Ga2TeSe [Pnma] by r2SCAN+D3(BJ) => atomic volume 27.9 Å³ per atom
Hf2TaSn2Se10 [#12] by r2SCAN+D3(BJ) => atomic volume 25.5 Å³ per atom
MgCdPt4Ga2 [#65] by rev-vdW-DF2 => atomic volume 15.6 Å³ per atom
ZrTiAs2Se2 [#44] by DFT-r2SCAN => atomic volume 19.4 Å³ per atom
IrCoCuAl [#216] by SevenNet-0 (machine-learned potential) => atomic volume 12.7 Å³ per atom
Ti2CoAl [#160] by MACE-MPA-0 (machine-learned potential) (remark: doubtful: it relaxed to a cell whose proportions differ from the given one's by over 8%) => atomic volume 15.1 Å³ per atom
Ti2Pt6Cu3Ag [#8] by DFT-HSE06 => atomic volume 14.4 Å³ per atom
La2Ru2Al [#15] by DFT-HSE06 => atomic volume 22.0 Å³ per atom
Ti3RhIr8 [#10] by DFT-HSE06 => atomic volume 14.1 Å³ per atom
ZrPt2S2Se4 [#8] by PET-MAD-S 1.6+D3(BJ) (machine-learned potential) => atomic volume 21.6 Å³ per atom
CaYPTe [#160] by DFT-HSE06 => atomic volume 27.3 Å³ per atom
CoPt2 [#139] by MACE-MPA-0 (machine-learned potential) => atomic volume 14.3 Å³ per atom
Na5Cl4Br [#12] by MACE-MPA-0 (machine-learned potential) => atomic volume 24.2 Å³ per atom
Mn3Fe2Co2 [#166] by MEAM (force field) => atomic volume 11.8 Å³ per atom
Fe6ZnGe [#123] by DFT-PBEsol => atomic volume 11.6 Å³ per atom
RuCo2Rh3Al6 [#25] by HISS => atomic volume 12.3 Å³ per atom
Ga2Se3S2 [#8] by DFT-r2SCAN => atomic volume 23.9 Å³ per atom
Ta5Nb3Co [#44] by DFT-HSE06 => atomic volume 17.1 Å³ per atom
Sr2Cu [#12] by DFT-r2SCAN => atomic volume 38.8 Å³ per atom
SnMoSe4 [#8] by rVV10 => atomic volume 24.5 Å³ per atom
Si5Ge3O16 [P1] by rigid-ion Morse (force field) => atomic volume 12.5 Å³ per atom
MgBe5NiO8 [Immm] by DFT-PBEsol => atomic volume 7.1 Å³ per atom
BaCa4Te5 [#12] by PET-OMat-S (machine-learned potential) => atomic volume 35.1 Å³ per atom
TlCO2H [Pnna] by DFT-r2SCAN => atomic volume 15.6 Å³ per atom
Cu4BeZnGe2Se6Te2 [#6] by DFT-PBEsol => atomic volume 22.0 Å³ per atom
gallium monoarsenide (GaAs) [#136] by r2SCAN+D3(BJ) => atomic volume 23.7 Å³ per atom [observed: GaAs (F-43m): volume 22.59 Å³/atom (diffraction)]
Zr2NiGeSi [C2/m] by DFT-PBEsol => atomic volume 16.1 Å³ per atom
Mn2SnF6 [#162] by DFT-PBEsol => atomic volume 14.9 Å³ per atom
titanium(II) chloride (TiCl2) [#42] by rev-vdW-DF2 => atomic volume 19.3 Å³ per atom
Zr2Ta3Si4 [#14] by MACE-MPA-0 (machine-learned potential) => atomic volume 16.8 Å³ per atom
Sc3Ti3FeSb2 [#189] by DFT-PBEsol => atomic volume 19.2 Å³ per atom
triplatinum tetroxide (Pt3O4) [#223] by SevenNet-0 (machine-learned potential) => atomic volume 13.0 Å³ per atom